Computed values

compound, space group, case, functional, remark, result, lab value
GaPb, "P6_3/mmc, no. 194", -, PBEsol, -, ρ0λ within the basal plane 11.39 10⁻¹⁶ Ω m²; ρλ along the c-axis 11.09 10⁻¹⁶ Ω m², -
ScB2N3, "Fmm2, no. 42", -, LDA, doubtful: it includes the strain energy of another functional's geometry, heat of formation -1.02 eV per atom, -
indium niobate, "P-4m2, no. 115", P = 4 GPa, PBE, -, harmonic mean of the directional hole effective masses 1.510 m_0, -
Bi2Sb2Se3Te3, "R3m, no. 160", -, PBE+D3(BJ), doubtful: the gap is so narrow that the bands may be inverted, electron band mass 0.12 m_0, -
ZrMn4Al8, I4/mmm, -, PBE, -, heat of formation -0.34 eV per atom, -
Ti2CrN3, P-3m1, +2.25% shear strain between [1-100] and [0001], r²SCAN, -, magnetic moment 0.43 μB/atom, -
Ga, I-43d, +1% biaxial strain in the (111) plane, PBE, -, DOS within ~0.2 eV of EF 0.422 states/eV per atom; E(ε) − E(0) -0.235 meV atom⁻¹; average in-plane stress (tensile positive) 0.081 GPa, -
NaLiNb2O6, "R3, no. 146", -, r²SCAN, -, electron band mass 1.37 m_0, -
Li2VTe2, "P-4m2, no. 115", -, PBE, -, V/N 26.7 A^3/atom, -
silicon carbide, "Amm2, no. 38", -, Tersoff (force field), -, lowest ω_opt(Γ) (< 0 if imaginary) 275.5 1/cm, -
TiTaWCo9, "P3m1, no. 156", under uniaxial strain of -1.2% in the [0001] direction, PBEsol, -, DOS within ~0.4 eV of EF 1.060 states/eV per atom; E(ε) − E(0) 2.542 meV atom⁻¹; uniaxial tensile stress (negative in compression) -5.893 GPa, -
VS2, -, "sheet, on the lattice of TaS2", PBEsol, -, magnetic moment 0.29 μB/atom, -
sulphur, "Pm-3m, no. 221", -, rSCAN, -, V/N 16.9 A^3/atom, "S (Fddd): volume 25.76 Å³/atom (298 K, diffraction)"
YIn2N3, C2/c, -3% biaxial strain in the (001) plane, PET-MAD-S 1.6 (machine-learned potential), -, V/N 12.7 A^3/atom, -
HfWMo2N4, "P2/m, no. 10", P = 2 GPa, revPBE, -, V/N 10.6 A^3/atom, -
CdZn2PAs, P4mm, on the lattice of PbZn2PAs, PBE, -, DOS within ~0.2 eV of EF 0.262 states/eV per atom, -
manganese(II) orthosilicate, "Fd-3m, no. 227", -, SevenNet-l3i5 (machine-learned potential), not the ground state; without LO-TO splitting, highest phonon wavenumber at q = 0 (without LO–TO splitting) 772 1/cm, -
CeAuSb2, "P4/nmm, no. 129", -, SCAN, doubtful: it includes the strain energy of another functional's geometry, heat of formation -0.79 eV per atom, -
silicon dioxide, "Cmce, no. 64", under uniaxial strain of +0.5% in the [010] direction, PBE+D3(BJ), -, computed direct band gap 6.247 eV, "unstrained SiO2 (P42/mnm): optical gap 8.75 eV (single crystal, 290 K, optical absorption threshold)"
Ca3AsBr3, Pm-3m, on the lattice of Ca3AsCl3, PBEsol, -, computed electronic band gap 1.28 eV, -
W3TiS6Se2, P3m1, -, MACE-MPA-0 (machine-learned potential), doubtful: it includes the strain energy of another functional's geometry, heat of formation -0.78 eV per atom, -
NbCu, P4/mmm, -, r²SCAN, -, bulk modulus 173 GPa, -
ordered W0.5Mo0.5Te2, -, "nanosheet, isotropic in-plane strain of +2%", PET-OMAD-S (machine-learned potential), -, E(ε) − E(0) 8.418 meV atom⁻¹; mean normal membrane stress (tension positive) 1.852 N/m, -
W3SnSe8, "Pmm2, no. 25", -, PBE+D3(BJ), -, DOS within ~0.4 eV of EF 0.243 states/eV per atom, -